Simulation summary

C2N2Se [Pbca], on the lattice of C2N2S by r2SCAN0 → calculated min. direct gap 5.502 eV
Pt4Cu2InGa [P4/mmm, No. 123], in the Pt4Ag2InGa lattice by PBEsol → electronic DOS in a window of about ±0.4 eV centered on the Fermi energy 0.340 states/eV per atom
ZrSe3 [P21/m, No. 11], +0.8% strain applied along the [001] axis by r2SCAN+D3(BJ) → average volume per atom 24.1 Å3/atom [lab value: unstrained ZrSe3 (P21/m): volume 23.74 Å³/atom (diffraction)]
AgPbI3 [Cmcm, No. 63] by HSE06@PBE → calculated energy band gap 2.20 eV